Computed values

## TiSiC2 (Cm), -2.4% biaxial strain in the (001) plane
PBE results
cell volume per atom: 11.5 Å³ per atom

## trigonal CoNiIn (P3m1, no. 156), +1% biaxial strain in the (0001) plane
LDA results
density of states N(E) averaged over approximately E_F ± 0.2 eV: 1.155 states/eV per atom
spin polarization near the Fermi level: -47.89 %
max. atomic spin moment m_s: 0.997 μ_B

## Ge8SSe7 (Pm)
LDA results
formation enthalpy: -0.24 eV/atom

## Nb (Im-3m)
r2SCAN results
cell volume per atom: 18.0 Å³ per atom
expt.: volume 18.56 Å³/atom (diffraction)

## rhombohedral ZnSiN2 (zinc silicon nitride) (R3m, no. 160), +1% biaxial strain in the (0001) plane
MACE-MPA-0 (machine-learned potential) results
cell volume per atom: 11.0 Å³ per atom

## Ru4CSi3 (R3)
PET-OMAD-S (machine-learned potential) results
formation enthalpy: -0.29 eV/atom

## tetragonal GaSc4Al2N7 (I4mm, no. 107)
MS2 results
remark: doubtful: it includes the strain energy of another functional's geometry
formation enthalpy: -1.49 eV/atom

## trigonal CrMoN2 (P-3m1, no. 164)
MACE-MPA-0 (machine-learned potential) results
bulk modulus B_0: 411 GPa

## hexagonal Mg2SmCo9 (P6_3/mmc, no. 194)
PBE results
formation enthalpy: -0.05 eV/atom

## wurtzite GaP (P63mc), -2% biaxial strain in the (10-10) plane
GW (G0W0@PBEsol) results
calculated E_gap: 1.76 eV
expt.: GaP (wurtzite, P63mc): band gap 2.13 eV (nanostructure, 4 K)

## cubic Li4OS (P-43m, no. 215)
PBEsol results
harmonic mean of the directional hole effective masses: 1.648 m_0

## orthorhombic YScGaN3 (Imm2, no. 44), +3% biaxial strain in the (001) plane, other dimensions held
PBE results
calculated E_gap: 1.02 eV

## Ca4PBiO (I4mm), +1% biaxial strain in the (100) plane
PBE results
calculated minimum direct energy gap: 1.133 eV

## monoclinic SnPtS4 (P2/m, no. 10), -2% biaxial strain in the (001) plane
PBE+D3(BJ) results
unit-cell parameter a: 5.194 Å
cell parameter along the b axis: 3.556 Å
unit-cell parameter c: 6.308 Å
mass per unit volume: 6.302 g/cm³
average nearest-neighbor distance: 2.423 Å
distance from sulfur to the closest atom in its first coordination shell: 2.390 Å

## tetragonal Sr2SnNbO6 (P4/mmm, no. 123)
MACE-MPA-0 (machine-learned potential) results
elastic stiffness c44: 54.70 GPa

## RhCo (R-3m), at 3 GPa
PBEsol results
net magnetization: 1.06 μB/atom

## tetragonal BaSnO2 (P4/nmm, no. 129)
vdW-DF-C09 results
effective mass of electrons: 1.03 m_0

## tetragonal LiAlSn2P4 (I-4, no. 82)
PET-OMat-S (machine-learned potential) results
elastic stiffness c44: 38.57 GPa

## orthorhombic Li2MnRhF7 (Ima2, no. 46)
r2SCAN results
max. atomic spin moment m_s: 4.560 μ_B

## monoclinic Hf2NbNiSi4 (Pm, no. 6)
PET-OMat-S (machine-learned potential) results
bulk modulus B_0: 126 GPa

## CdCl2-type nickel dichloride, at 3 GPa
LDA results
cell volume per atom: 16.8 Å³ per atom
expt.: NiCl2 (R-3m) at ambient pressure: volume 20.31 Å³/atom (diffraction)

## Pb2ZrTiO6 (Imm2)
HSE03 results
remark: doubtful: the cell's symmetry or starting geometry may have kept it from a lower structure
calculated minimum direct energy gap: 3.958 eV

## orthorhombic Nb2O5 (niobia) (Pmm2, no. 25)
MACE-MPA-0 (machine-learned potential) results
cell volume per atom: 13.1 Å³ per atom
expt.: Nb2O5 (C2/c): volume 11.91 Å³/atom (diffraction)

## tetragonal BaSrNiAsO6 (P4/nmm, no. 129)
PBE results
remark: doubtful: it includes the strain energy of another functional's geometry
configurational energy (F-43m ordering taken as zero): -9.264 meV atom⁻¹